Simulation summary

## orthorhombic TaNbMo₂Ni₁₂ (space group Pmm2, #25), under biaxial strain of -2.25% in the (001) plane, other dimensions fixed
DFT-LDA results
density of states within about 0.4 eV of the Fermi level: 0.636 states/eV per atom
mean in-plane stress, positive in tension: -15.57 GPa

## cubic BaZrO3 (space group Pm-3m), +1.6% uniaxial strain along [111], other dimensions held
DFT-LDA results
remark: without LO-TO splitting
top optical phonon: 509 cm⁻¹
measured: unstrained BaZrO3 (cubic perovskite, Pm-3m): highest zone-centre phonon = 516 cm⁻¹ (single crystal, infrared reflectivity with Kramers-Kronig analysis)

## rhombohedral ordered AlAs₀.₅Sb₀.₅ (space group R3m, #160), +1.5% (0001) biaxial strain
DFT (PBE) results
lowest optical phonon at the zone centre (negative if imaginary): 60.84 cm⁻¹

## GaN (space group P63/mmc), at 10 GPa
SCAN results
elastic constant C12: 244.0 GPa

## monoclinic Mg₂Cd₆S₃Se₅ (space group Cm, #8), under biaxial strain of +2% in the (001) plane, other dimensions fixed
DFT (PBE) results
calculated smallest direct gap: 0.787 eV

## monoclinic SnCdGe₂P₄ (space group Cm, #8)
PET-OMat-S (machine-learned potential) results
energy of formation: 0.18 eV per atom

## tetragonal Co₂Cu (space group P4/mmm, #123)
DFT (PBEsol) results
remark: doubtful: it includes the strain energy of another functional's geometry
energy of formation: 0.85 eV per atom

## cubic BaTi₂SnO₆ (space group Fm3̄m, #225)
SevenNet-l3i5 (machine-learned potential) results
energy of formation: -2.63 eV per atom